Computed values

Formula & Symmetry & Case & Method & Remark & Result & measured \\
\hline
LaRu$_{2}$SiAs & I4mm & at 4 gigapascals & HISS+SOC & - & calculated energy band gap 0.00 eV & - \\
KRbSrZn$_{2}$Se$_{4}$ & Cm & - & r²SCAN+D4 & - & average electron effective mass 0.25 m0 & - \\
Ti3Au & P4/mmm & - & MS-PBEl & - & mean atomic volume 17.0 Å^3/atom & Ti3Au (Pm-3m): volume 17.83 Å³/atom (diffraction) \\
ordered Cs$_{0.5}$Rb$_{1.5}$S & P$\bar{4}$m2 & - & DFT-PBEsol & - & average electron effective mass 0.34 m0 & - \\
ordered Si$_{0.5}$Sn$_{0.5}$ & R$\bar{3}$m & - & WC & - & electronic DOS in a window of about ±0.2 eV centered on the Fermi energy 0.219 states/eV per atom & - \\
BaAuSn$_{3}$ & I4mm & - & DFT-PBEsol & - & lowest optical phonon frequency at Γ (imaginary shown as negative) 48.12 1/cm & - \\
Cs$_{4}$SiCN$_{4}$ & C2/m & - & DFT (r2SCAN) & doubtful & hole eff. mass (directional harmonic avg.) 3.051 m0 & - \\
ZrNb3CN3 & Amm2 & - & DFT-PBEsol & - & lowest optical phonon frequency at Γ (imaginary shown as negative) 101.7 1/cm & - \\
SrCaLa$_{2}$Au & P4/mmm & - & MACE-MPA-0 (machine-learned potential) & without LO-TO splitting & top zone-centre optical mode 191 1/cm & - \\
Y$_{2}$C electride & R$\bar{3}$m & biaxially strained by +0.8% in the (0001) plane & hybrid DFT (HSE06) & - & electronic DOS in a window of about ±0.2 eV centered on the Fermi energy 0.544 states/eV per atom; mean Fermi velocity ⟨v$_{F}$⟩ 2.068 10⁵ m/s; E(ε) − E(0) 1.713 meV per atom; mean in-plane normal stress in the tension-positive convention 1.556 GPa & - \\
Pb2CaMoO6 & C2/m & - & DFT (r2SCAN) & - & lowest optical phonon frequency at Γ (imaginary shown as negative) -35.64 1/cm & - \\
GaPOS$_{3}$ & P1 & - & DFT (LDA) & - & mean atomic volume 19.6 Å^3/atom & - \\
KSeO$_{2}$F & P2$_{1}$/m & - & DFT (LDA) & doubtful: it includes the strain energy of another functional's geometry & enthalpy of formation -1.78 eV per atom & - \\
Sr$_{5}$CaAg$_{4}$Zn$_{2}$ & C2/m & - & DFT-PBEsol & - & enthalpy of formation -0.19 eV per atom & - \\
HgMgC4N4S4 & I-4 & - & DFT (r2SCAN) & without LO-TO splitting & top zone-centre optical mode 2202 1/cm & - \\
Ge5Si2C & Cmm2 & - & MS-B86bl & - & enthalpy of formation 0.26 eV per atom & - \\
CdAs$_{2}$ & I4$_{1}$22 & biaxially strained by -2% in the (001) plane & WC & - & calculated energy band gap 0.00 eV & unstrained CdAs2 (I4122): band gap 1.0 eV (approximate value, crystalline) \\
MgZn$_{2}$SeTe$_{2}$ & P3m1 & - & PET-OMat-S+D3(BJ) (machine-learned potential) & - & bulk modulus B$_{0}$ 46 GPa & - \\
ScIrCoGa & F$\bar{4}$3m & - & DFT (r2SCAN) & without LO-TO splitting & top zone-centre optical mode 293 1/cm & - \\
Cd$_{3}$Hg$_{2}$Se$_{2}$Te$_{3}$ & R3m & - & DFT (LDA) & doubtful: it includes the strain energy of another functional's geometry & enthalpy of formation -0.28 eV per atom & - \\
K$_{2}$PtC$_{2}$ & P$\bar{3}$m1 & - & rSCAN & - & enthalpy of formation -0.20 eV per atom & - \\
ordered HgSe$_{0.75}$Te$_{0.25}$ & R$\bar{3}$m & - & PET-MAD-S 1.6 (machine-learned potential) & - & lowest optical phonon frequency at Γ (imaginary shown as negative) -70.51 1/cm & - \\
Ba$_{2}$SrTe$_{3}$ & P$\bar{3}$m1 & - & SCAN & - & calculated smallest valence-to-conduction band gap at the same k-point 2.458 eV & - \\
V4C3 & Cmmm & - & DFT-PBEsol & - & electronic DOS in a window of about ±0.2 eV centered on the Fermi energy 0.580 states/eV per atom; Voigt–Reuss–Hill shear modulus 173.8 GPa; E$_{Hill}$ 426.8 GPa; ν$_{VRH}$ 0.228; polycrystalline longitudinal sound velocity 9.156 km s⁻¹; isotropic aggregate V$_{S}$ 5.438 km s⁻¹ & - \\